DFT results

[WC] Mn₂Mo₂Cr₃Ru (No. 47), external pressure of 9 GPa (remark: doubtful): DOS within ~0.2 eV of EF = 1.004 states/eV per atom, near-EF spin polarization = 37.22 %, largest single-site spin moment (m_max) = 2.662 μB
[SevenNet-0 (machine-learned potential)] RbBe₄As₂P (No. 12): lowest zone-centre optic mode frequency (negative when imaginary) = 52.17 cm⁻¹
[r²SCAN] Sr₂Ca₄SeTe₅ (No. 12), under uniaxial strain of -2% in the [010] direction: hole effective mass (harmonic mean over directions) = 0.389 m0, energy difference ΔE with respect to the unstrained lattice = 2.533 meV/atom, uniaxial stress (tension positive) = -1.184 GPa
[OFR2] SnB₂VO₆ (No. 148), under uniaxial strain of -0.8% in the [0001] direction: largest single-site spin moment (m_max) = 0.999 μB
[PBEsol] MnAu₂Ag₆ (No. 2), +2% strain along the [100] axis, no transverse cell relaxation: magnetic moment = 0.5 μB per atom
[r²SCAN] InTlH₆ (No. 225): cell volume per atom = 14 Å³/atom
[PBEsol] Rb₂GeH₅F (No. 107) (remark: doubtful: two programs disagree under PBEsol; without LO-TO splitting): top zone-centre optical mode = 1692 cm⁻¹
[PBEsol] Pd₇Ni (No. 225), opposite spins on successive (111) layers (remark: doubtful): magnetic moment = 0.0 μB per atom
[PBEsol] TiWCo9Cu (R3m): a-axis lattice constant = 5.021 angstrom, lattice parameter c = 18.24 angstrom, D_calc = 10.32 g/cm3, mean nearest-neighbour (NN) spacing = 2.462 angstrom, minimum first-shell distance around W = 2.454 angstrom, longest W bond length in the first coordination shell = 2.550 angstrom
[PBEsol] Cs₂SnPbSe₆ (No. 1), (001) biaxial strain, ε∥ = +2%, ε⊥ = 0: hole effective mass (harmonic mean over directions) = 1.690 m0, energy difference ΔE with respect to the unstrained lattice = 2.966 meV/atom, mean biaxial stress (tension positive) = 0.679 GPa
[PET-OMat-S (machine-learned potential)] Hf₅S₄ (No. 87): C44 = 66.02 GPa, ν_VRH = 0.271, isotropic aggregate VP = 4.254 km s⁻¹, polycrystalline shear wave velocity = 2.383 km s⁻¹, Debye temperature from elastic constants = 293.8 K
[PBE0@PBE] demicheleite-(Cl) (BiSCl): calculated band gap = 3.2 eV; vs measured: band gap 1.89 eV (experimental value quoted from Springer Materials)
[GFN1-xTB (tight binding)] GeSi₃C₃ (No. 160), external pressure of 5 GPa: DOS within ~0.4 eV of EF = 0.207 states/eV per atom
[PET-OMat-S (machine-learned potential)] SrP₆ (No. 221) (remark: without LO-TO splitting): top zone-centre optical mode = 556 cm⁻¹
[PBEsol] K₄Na₂PBi (No. 187): K0 = 16 GPa
[WC] TaPt4Ni4 (I4/mmm): magnetic moment = 0.1 μB per atom